ordered Zr0.25Ti0.75C (space group Cmmm) by HSE03 => average volume per atom 10.8 A^3/atom
Y2Tl2SSe3 (space group P3m1) by PET-OMAD-S (machine-learned potential) => Hill shear modulus 22.51 GPa, Hill Young's modulus EH 57.66 GPa, elastic stiffness constant C11 72.77 GPa, elastic stiffness constant C12 27.88 GPa, elastic stiffness constant C13 29.25 GPa, elastic stiffness constant C33 76.56 GPa
AuBa2As (space group R-3m) by r2SCAN => formation enthalpy -1.11 eV per atom
ordered In0.4Al0.6P (space group Imm2) by PBEsol (remark: without LO-TO splitting) => maximum zone-center phonon frequency (no LO-TO splitting) 437 cm⁻¹
rock-salt TlBr (space group Fm-3m) by PBEsol => static εr 18.2; vs expt.: TlBr (cubic, Pm-3m): static permittivity = 29.8 (298 K)
PdCuGa2 (space group Fm-3m) by r2SCAN => average volume per atom 14.0 A^3/atom
Ga2Cs2As2O (space group C2/m), [100]–[010] shear strain: +6.75% by HSE06 => minimum optical phonon frequency ω_min at the Γ point (imaginary modes negative) 45.21 cm⁻¹
TiGe (space group P21/m) by PBEsol => mean density of states in a window of roughly ±0.4 eV centred on EF 0.525 states/eV per atom, Γ-point frequency of the computational cell's topmost phonon branch 312.2 cm⁻¹
MgAuCu2 (space group I4/mmm) by HSE06 (remark: without LO-TO splitting) => maximum zone-center phonon frequency (no LO-TO splitting) 264 cm⁻¹
magnesium metasilicate (MgSiO3) (space group P21/m) by rVV10 => Hill shear modulus 37.56 GPa, Hill Young's modulus EH 96.28 GPa, Poisson's ratio (Hill) 0.281; vs expt.: MgSiO3 (enstatite, orthorhombic pyroxene): shear modulus = 75.7 GPa (298 K, isotropic average); MgSiO3 (orthorhombic): Poisson's ratio = 0.216 (single crystal, 298 K, Hill average from single-crystal elastic constants, Brillouin scattering); MgSiO3 (phase not stated): Young's modulus = 90 GPa (ceramic)
Pt2Ta2HfS10 (space group C2/m), (100) in-plane biaxial strain of +0.75% by r2SCAN+D3(BJ) => longest Pt bond length in the first coordination shell 2.413 Å, perpendicular strain ε⊥ along the (100) normal -0.573 %
YVOSe2 (space group C2/m), at 5 GPa by r2SCAN+D3(BJ) => average volume per atom 16.9 A^3/atom
TaNb2Au6 (space group R-3m), at 4 GPa by r2SCAN+SOC => mean density of states in a window of roughly ±0.2 eV centred on EF 0.271 states/eV per atom
BiLaNa2S4 (space group P2/m) by PBEsol => static εr 27.6
B20 ruthenium monosilicide, (111) in-plane biaxial strain of -1% by PBE0 => theoretical E_gap 1.35 eV; vs expt.: unstrained RuSi (P213): band gap = 0.31 eV (activated resistivity)
ordered Cd0.75Mg0.25S (space group Amm2) by r2SCAN => minimum optical phonon frequency ω_min at the Γ point (imaginary modes negative) 42.66 cm⁻¹, Tr(κL)/3 at 300 K 8.586 W/mK, orientation-averaged phonon thermal conductivity at 300 K for isotopically pure material 8.848 W/mK